[PBE+D3(BJ)] AlB2-type CaSi2 in P6/mmm: cell volume per atom = 19.7 Å³/atom [measured: CaSi2 (P-3m1): volume = 22.25 Å³/atom (diffraction)]
[GGA-PBEsol] Fe3Co3Ga2C in P4mm, no. 99, +1% biaxial (001) strain at constant perpendicular cell length: electronic density of states near the Fermi level (within about 0.2 eV) = 0.695 states/eV per atom, spin polarisation near the Fermi level = -58.30 %, max. atomic spin moment m_s = 2.508 Bohr magnetons
[vdW-DF2] CoNiAs2 in P-3m1, no. 164: cell volume per atom = 15.8 Å³/atom
[GGA-PBEsol] WSiC2 in P3m1, +1.5% biaxial strain in the (0001) plane, other dimensions held: computed E_g = 0.00 eV
[r²SCAN] Hf3Ti2O10 in I4/mmm, no. 139, constrained to the Hf3Zr2O10 lattice (remark: doubtful): m_h* (harmonic average over directions) = 0.666 mₑ
[MACE-MPA-0 (machine-learned potential)] HgZnS2 in P-6m2, no. 187: B_0 = 53 GPa
[GGA-PBEsol] GaTe (gallium telluride), nanosheet, strained -2% along both in-plane axes: E_vac − E_CBM = 3.76 eV
[GGA-PBE] ZnS in P63/mmc: computed E_g = 0.41 eV [measured: ZnS (cubic, F-43m): band gap = 3.8 eV (single crystal)]
[PBE+D4] chalcopyrite silver aluminium selenide: lowest zone-center optical phonon frequency (negative if imaginary) = 16.05 cm⁻¹
[GGA-PBE] Ba2ZrTiO6 in Fm-3m, no. 225, (001)-plane biaxial strain: +1.5%: computed E_g^dir = 2.213 eV
[GGA-PBEsol] anticotunnite cesium selenide, initial structure: Pnma: computed E_g = 1.93 eV
[BKS (force field)] SiO2 in I41/amd: lowest zone-center optical phonon frequency (negative if imaginary) = 397.3 cm⁻¹